Computed values

r2SCAN gives tetragonal Ir1 Pb1 Sn1 [P4/mmm, #123] (2/2 superlattice) a formation energy of -0.11 eV/atom.

r2SCAN-L gives orthorhombic B4 Nb1 Re2 V1 [Amm2, #38] a calculated band gap of 0.00 eV.

HSE06 predicts that tetragonal Pb2 S1 Se1 [P4/mmm, #123] (1/1 superlattice) has a calculated band gap of 0.73 eV. As measured, PbS0.5Se0.5 (alloy, Fm-3m) has a band gap of 0.33 eV (300 K).

PBEsol predicts that orthorhombic Ge8 Hf1 Ti2 Zr1 [Pmm2, #25] (2/2 superlattice) has a calculated band gap of 0.00 eV.

MACE-MPA-0 (machine-learned potential) predicts that Cu2AlGaO4 [P-3m1] (1 + 1 superlattice) has a volume of 10.9 Å³/atom.

PET-MAD-S 1.6 (machine-learned potential) gives monoclinic Ag2 Hf1 Hg1 Li2 [Cm, #8] (remark: doubtful: it relaxed to a cell whose proportions differ from the given one's by over 8%) a formation energy of -0.03 eV/atom.

r2SCAN gives AgCu2I2Br2 [Cmm2] (1 + 1 superlattice) a formation energy of -0.45 eV/atom.

optB86b-vdW predicts that orthorhombic Ba1 Co1 Mg2 [Cmcm, #63] has a calculated band gap of 0.00 eV.